DFT results

[r2SCAN+SOC] AgHg2GaSe2S2 in Cm: average volume per atom = 25.4 Å³ per atom
[HSE06 hybrid DFT] CuAl7 in Cmmm: average volume per atom = 15.7 Å³ per atom
[DFT (PBEsol)] Al3PAs2 in Imm2, -1.5% biaxial strain in the (001) plane: average volume per atom = 21.8 Å³ per atom
[DFT (PBEsol)] ScHfIr2 in P4/mmm: average volume per atom = 16.7 Å³ per atom
[DFT-LDA] ZrTiTe4Br4 in C2: average volume per atom = 26.8 Å³ per atom
[DFT (PBEsol)] Hf2ZrNb6Mo3 in Cmmm: average volume per atom = 17.8 Å³ per atom
[BEEF-vdW] In5Ga2Sb3As4 in R3m: average volume per atom = 31.5 Å³ per atom
[r2SCAN meta-GGA] HfPtCuZn in F-43m: average volume per atom = 15.5 Å³ per atom
[B1WC] CsInBr2 in R-3m: average volume per atom = 40.4 Å³ per atom
[CAM-B3LYP] In3GaP2As2 in Amm2: average volume per atom = 25.4 Å³ per atom
[rVV10] δ-gallium selenide, uniaxial strain ε = +1% along [11-20]: average volume per atom = 25.8 Å³ per atom; vs lab value: unstrained GaSe (P63mc): volume = 24.41 Å³/atom (diffraction)
[DFT (PBEsol)] Pb3Zn2HgTe6 in C2/m: average volume per atom = 28.5 Å³ per atom
[DFT (PBEsol)] RbKPdBr4 in Pmmm: average volume per atom = 34.7 Å³ per atom
[BLYP] Be2RuH6 in Fm-3m: average volume per atom = 6.4 Å³ per atom
[rMS-RPBEl] Ag6As2O6SeS in R3: average volume per atom = 20.1 Å³ per atom
[PET-OMAD-S (machine-learned potential)] TiGeO4 in I-4m2, (001)-plane biaxial strain: -1%: average volume per atom = 11.0 Å³ per atom
[HSE12] GaAl2BP4 in R3m: average volume per atom = 18.2 Å³ per atom
[r2SCAN meta-GGA] GaAl2PAs2 in P3m1, (0001)-plane biaxial strain: +1.2%: average volume per atom = 22.4 Å³ per atom
[DFT (PBEsol)] LaAuTe2 in Pnnm: average volume per atom = 32.9 Å³ per atom
[MS0] W3Ru in Pm-3m: average volume per atom = 15.2 Å³ per atom
[r2SCAN meta-GGA] ZnAlBO4 in I-4, at 12 GPa: average volume per atom = 9.4 Å³ per atom
[DFT-LDA] Nb2Ta in C2/m: average volume per atom = 17.2 Å³ per atom
[SOGGA11] InSnBi in Cm: average volume per atom = 28.5 Å³ per atom
[HISS] Zr4FeNi in I422: average volume per atom = 18.7 Å³ per atom
[r2SCAN meta-GGA] Ti2IrNiCu2Al2 in P-4m2: average volume per atom = 13.4 Å³ per atom
[MACE-MPA-0 (machine-learned potential)] Lu3CuO6 in P-1, uniaxial strain ε = +2% along [100]: average volume per atom = 12.4 Å³ per atom
[r2SCAN+SOC] LiCu2BiS4 in I-42m, (001)-plane biaxial strain: -1.5%: average volume per atom = 20.6 Å³ per atom
[MACE-MPA-0 (machine-learned potential)] GeSi5C2 in Amm2, at p = 1.5 GPa (remark: doubtful: it relaxed to a cell whose proportions differ from the given one's by over 8%): average volume per atom = 14.6 Å³ per atom
[DFT-LDA] RbCdIrBr4Cl2 in C2: average volume per atom = 30.1 Å³ per atom
[SevenNet-0 (machine-learned potential)] NaLaHgBr6 in P312, at 1 GPa: average volume per atom = 33.3 Å³ per atom
[DFT (PBEsol)] Ta3Mo5 in C2: average volume per atom = 16.1 Å³ per atom
[DFT-LDA] CdIn2PbO6 in R3: average volume per atom = 12.9 Å³ per atom